With r²SCAN+D3, we obtain for RbBa2P5O15 [Pc] a theoretical smallest valence-to-conduction band separation at the same k-point of 6.09 eV. With LAK, we obtain for Rb2Cu2TiS4 [P4_2/mcm] (r²SCAN-relaxed geometry) a theoretical smallest valence-to-conduction band separation at the same k-point of 2.16 eV. With LAK, we obtain for MgCr2O4 [Cmcm] a theoretical smallest valence-to-conduction band separation at the same k-point of 2.96 eV. In the lab, MgCr2O4 (Fd-3m) shows an optical gap of 1.95 eV (nanostructure, diffuse reflectance). Calculations on Ba4Ga4SnSe12 [P-42_1c] (geometry: r2SCAN-rVV10) with r²SCAN0 yield a theoretical smallest valence-to-conduction band separation at the same k-point of 3.36 eV. Measurements on it find a band gap of 2.16 eV (tetragonal). With SCAN, we obtain for Ruddlesden-Popper Ba3Zr2S7 [P4_2/mnm] a theoretical smallest valence-to-conduction band separation at the same k-point of 1.21 eV. Experiment gives it a band gap of 1.28 eV (single crystal, 295 K, photoluminescence peak). Calculations on KGaSnSe4 [I222] (geometry: r2SCAN-rVV10) with DD-r²SCANH with spin-orbit coupling yield a theoretical smallest valence-to-conduction band separation at the same k-point of 3.21 eV. Experimentally, KGaSnSe4 (γ, cubic, Pa-3) has a band gap of 2.1 eV. Calculations on BaAl4Se7 [Pc] with hybrid DFT (HSE06) yield a theoretical smallest valence-to-conduction band separation at the same k-point of 3.50 eV. With PBE0, we obtain for GdScS3 [Pnma] a theoretical smallest valence-to-conduction band separation at the same k-point of 3.61 eV. In the lab, it shows a band gap of 2.1 eV (optical band gap). Calculations on BiCu3S3 [P212121] with revTPSS (remark: it relaxed far from the starting structure) yield a theoretical smallest valence-to-conduction band separation at the same k-point of 0.69 eV. Measurements on BiCu3S3 (P212121) find a smallest direct gap of 1.18 eV (film, 80 K, optical absorption onset). With BEEF-vdW, we obtain for orthorhombic Ru2Si3 a theoretical smallest valence-to-conduction band separation at the same k-point of 0.55 eV. When Ru2Si3 (Pbcn) is measured, the band gap is 0.84 eV (single crystal, photothermal deflection spectroscopy). With vdW-DF3-opt2, we obtain for monoclinic B2S3 [P2_1/c] a theoretical smallest valence-to-conduction band separation at the same k-point of 2.21 eV. Calculations on rhombohedral CsGeCl3 (geometry: r2SCAN-rVV10) with hybrid DFT (HSE06) yield a theoretical smallest valence-to-conduction band separation at the same k-point of 2.43 eV. With rev-vdW-DF2, we obtain for defect chalcopyrite HgGa2Se4 a theoretical smallest valence-to-conduction band separation at the same k-point of 0.80 eV. When it is measured, the smallest direct gap is 1.95 eV (thiogallate, 300 K, optical). Calculations on 1T-ZrS2 with HSEsol yield a theoretical smallest valence-to-conduction band separation at the same k-point of 2.50 eV. With PBE0, we obtain for ferroelectric LiNbO3 [R3c] a theoretical smallest valence-to-conduction band separation at the same k-point of 5.95 eV. Experiment gives it a smallest direct gap of 3.9 eV (single crystal, 298 K, direct transition). Calculations on RbBiGeS4 [P2_1/c] (geometry: r2SCAN-rVV10) with DD-r²SCANH with spin-orbit coupling yield a theoretical smallest valence-to-conduction band separation at the same k-point of 2.76 eV. With PBE0, we obtain for β-K2CrO4 a theoretical smallest valence-to-conduction band separation at the same k-point of 5.45 eV. With DD-r²SCANH, we obtain for CsTbCdSe3 [Cmcm] (on the r2SCAN+rVV10 structure) (remark: 4f levels left out) a theoretical smallest valence-to-conduction band separation at the same k-point of 3.77 eV. When CsTbCdSe3 (Cmcm) is measured, the band gap is 2.67 eV (single crystal, (010) face). With HSE06+D3, we obtain for alpha-MnS [Fm-3m] (remark: D3 may have made this false) a theoretical smallest valence-to-conduction band separation at the same k-point of 3.36 eV. Calculations on rhombohedral BiI3 [R-3] (on the r2SCAN+rVV10 structure) with DD-RSH-CAM with spin-orbit coupling yield a theoretical smallest valence-to-conduction band separation at the same k-point of 2.36 eV. In experiments on it, the smallest direct gap is 1.96 eV (single crystal, spectroscopic ellipsometry). Calculations on SrZrO3 [Pnma] with DFT (r2SCAN) yield a theoretical smallest valence-to-conduction band separation at the same k-point of 4.30 eV. With PBE0, we obtain for orthorhombic SrPbO3 [Pnma] (on the r2SCAN structure) a theoretical smallest valence-to-conduction band separation at the same k-point of 2.04 eV. In the lab, SrPbO3 (Pnma) shows a band gap of 1.76 eV (optical). With B3LYP, we obtain for wurtz-stannite Cu2ZnSiS4 a theoretical smallest valence-to-conduction band separation at the same k-point of 2.76 eV. Measurements on Cu2ZnSiS4 (Pmn21) find a smallest direct gap of 3.32 eV (wurtz-stannite, 300 K). With DD-r²SCANH with spin-orbit coupling, we obtain for ZrW2O8 [P213] (on the r2SCAN structure) a theoretical smallest valence-to-conduction band separation at the same k-point of 6.73 eV. In the lab, it shows an optical gap of 4.0 eV (at an unstated temperature). With DD-r²SCANH with spin-orbit coupling, we obtain for Th2Se5 [Pbcn] (r²SCAN-relaxed geometry) a theoretical smallest valence-to-conduction band separation at the same k-point of 1.28 eV. With B3LYP, we obtain for AlOCl [Pmmn] (remark: it relaxed far from the starting structure) a theoretical smallest valence-to-conduction band separation at the same k-point of 7.75 eV. Calculations on RbSb [P2_12_12_1] (geometry: r2SCAN-rVV10) with HISS yield a theoretical smallest valence-to-conduction band separation at the same k-point of 1.27 eV. As measured, RbSb (P212121) has a band gap of 0.88 eV. Calculations on Ba2B10O17 [P-1] with HSE06+D3 yield a theoretical smallest valence-to-conduction band separation at the same k-point of 7.85 eV. With HSEsol, we obtain for LiMgVO4 [Cmcm] a theoretical smallest valence-to-conduction band separation at the same k-point of 5.39 eV. As measured, it has a band gap of 3.43 eV (powder, UV-Vis diffuse reflectance). With r²SCANh, we obtain for Mg10Si3O14(OH)4 [Pnn2] a theoretical smallest valence-to-conduction band separation at the same k-point of 7.08 eV. Calculations on rocksalt RbBr (geometry: r2SCAN-rVV10) with G0W0 from PBE yield a theoretical smallest valence-to-conduction band separation at the same k-point of 7.13 eV. When it is measured, the band gap is 7.4 eV (rocksalt). Calculations on FeGe(OH)6 [P1] with revPBE yield a theoretical smallest valence-to-conduction band separation at the same k-point of 0.30 eV.